First-principles data

When tetragonal AlGaFe₄Ti₂ (P4/mmm) is calculated with r2SCAN meta-GGA, the atomic volume is 12.4 Å³/atom.
When monoclinic CuSr₈N₂ (C2/m) is calculated with r2SCAN+rVV10, the atomic volume is 42.4 Å³/atom.
We ran r2SCAN+rVV10 on monoclinic Ba₄GeSI₂ (P2/m) and found that its atomic volume is 40.4 Å³/atom.
We ran r2SCAN meta-GGA on tetragonal IrMnYbGe₂ (I4̄m2) and found that its atomic volume is 17.5 Å³/atom.
When La4Rh2Zn5 (P2/m) is calculated with r2SCAN meta-GGA, the atomic volume is 23.5 Å³/atom.
We ran r2SCAN+rVV10 on tetragonal Bi₂ZnLa (I4/mmm) and found that its atomic volume is 27.7 Å³/atom.
When tetragonal Mo₄GdC₄ (I4/m) is calculated with r2SCAN meta-GGA, the atomic volume is 12.7 Å³/atom.
When orthorhombic InAcO₃ (Pnma) is calculated with r2SCAN meta-GGA, the atomic volume is 14.7 Å³/atom.
We ran r2SCAN meta-GGA on monoclinic TiPu₂Tl₃S₆ (C2/m) and found that its atomic volume is 25.4 Å³/atom.
When rhombohedral Ni₂HgTeO₆ (R3) is calculated with r2SCAN+U, the atomic volume is 11.5 Å³/atom.
When trigonal Ce₂ONS (P3m1) is calculated with r2SCAN meta-GGA, the atomic volume is 18.3 Å³/atom.
We ran r2SCAN+rVV10 on monoclinic PtBrCl₃ (Cc) and found that its atomic volume is 24.7 Å³/atom.
We ran r2SCAN+rVV10 on tetragonal CuCs₂Br₄ (P4/mmm) and found that its atomic volume is 41.1 Å³/atom. When CuCs2Br4 (Pnma) is measured, the volume is 37.52 Å³/atom (diffraction).
When monoclinic PtMg₃La (P2₁/m) is calculated with r2SCAN meta-GGA, the atomic volume is 23.8 Å³/atom.
When Li2CrVSe4 (P2/m) is calculated with r2SCAN meta-GGA, the atomic volume is 18.7 Å³/atom.
When monoclinic Ti₂Te₂O₅F₅ (P2₁/m) is calculated with r2SCAN+U+rVV10, the atomic volume is 14.0 Å³/atom.
When rhombohedral InTmTl₂Br₆ (R3) is calculated with r2SCAN+rVV10, the atomic volume is 34.8 Å³/atom.
When LaY3Se4 (Pm-3m) is calculated with r2SCAN+rVV10, the atomic volume is 24.9 Å³/atom.
We ran r2SCAN+rVV10 on monoclinic PtLa₃NTe (P2₁/m) and found that its atomic volume is 30.5 Å³/atom.
When monoclinic NpSrK₂Se₄ (P2/m) is calculated with r2SCAN+rVV10, the atomic volume is 30.7 Å³/atom.
When orthorhombic NpNa₂Cl₅ (Cmcm) is calculated with r2SCAN+U, the atomic volume is 31.6 Å³/atom.
When monoclinic ZnAuMg₂ (P2₁/m) is calculated with r2SCAN meta-GGA, the atomic volume is 18.0 Å³/atom.
We ran r2SCAN+U on rhombohedral MnCdO₃ (R3̄) and found that its atomic volume is 11.3 Å³/atom.
We ran r2SCAN+rVV10 on CaCdSnCl6 (P-31c) and found that its atomic volume is 27.2 Å³/atom.